Calculated properties

We ran DFT-LDA on a neutral vacancy on the tungsten sublattice in CN₂NbW₂ in P6̄m2, hexagonal (24-atom cell, from the pure elements) and found that its defect formation energy is 3.3 eV.
When neutral antisite silicon on the aluminum sublattice in AlLaSi in I4₁md, tetragonal (30-atom cell, from the pure elements) is calculated with PET-OMAD-S (machine-learned potential), the defect formation energy is -0.2 eV.
When CuPt-type In₀.₅Ga₀.₅P is calculated with SevenNet-l3i5 (machine-learned potential), the bulk modulus is 58 GPa.
We ran DFT (PBE) on a (001) slab of O₂Ti in Pnma, orthorhombic (13.5 Å film) and found that its ionization energy is 6.6 eV. When O2Ti (P42/mnm) is measured, the ionisation energy is 7.36 eV (single crystal, (001) face, photoelectron spectroscopy).
When a (110) slab of CrN₂Ti in P4/mmm, tetragonal (6.2 Å film) is calculated with DFT (PBE), the net moment is 0.7 μB/atom.
When a (010) slab of ordered Sn₀.₅Ge₀.₅O₂ in P2₁/c, monoclinic (9.4 Å film) is calculated with HSE06@PBE, the ionization energy is 9.4 eV.
When C₂HfTa in P4/mmm, tetragonal is calculated with MACE-MPA-0 (machine-learned potential), the volume is 12 Å³/atom.
We ran DFT (PBEsol) on a nanosheet of ordered In₀.₇₅Ga₀.₂₅Se (remark: doubtful: the cell and its end members may not have kept one structure) and found that its energy of mixing from InSe and GaSe as such sheets is 7.488 meV/atom.
When ordered Zn₈GaSe₁.₅S₃Te₄.₅ in P1, triclinic (close pair) is calculated with AM05 (remark: doubtful: it includes the strain energy of another functional's geometry), the interaction energy of the pair (negative for attraction) is -0.603 eV.
We ran DFT (PBEsol) on neutral interstitial boron in B₆PtRh₅ in R32, rhombohedral (24-atom cell) and found that its density of states within about 0.4 eV of the Fermi level is 0.295 states/eV per atom.
We ran optB88-vdW on a neutral C interstitial in Si3CGe2 in P3m1 (24-atom cell, from the pure elements) (remark: doubtful: it includes the strain energy of another functional's geometry) and found that its defect formation energy is 1.9 eV.
When the (010) surface of InGaAlP3 in Imm2 (7.9 Å film) is calculated with HSE06@PBE, the calculated band gap is 1.9 eV.
We ran DFT (PBEsol) on nitrogen at the oxygen position in rutile GeO₂ (under -2% of biaxial strain in the (001) plane, 1 in 16) (remark: doubtful) and found that its largest spin moment on one atom is 0.588 μB.
We ran DFT (PBE) on a neutral vacancy on the nitrogen sublattice (site 4 of 4) in CrMoN₂ in P3m1, trigonal (32-atom cell, from the pure elements) (remark: doubtful: it includes the strain energy of another functional's geometry) and found that its defect formation energy is 1.0 eV.
When FeNiSi₂Y in I4̄m2, tetragonal is calculated with PET-OMat-S (machine-learned potential), the bulk modulus is 141 GPa.
We ran r2SCAN meta-GGA on a (101̄1) slab of IrPd in R3̄m, rhombohedral (7.1 Å film) and found that its work function is 5.1 eV.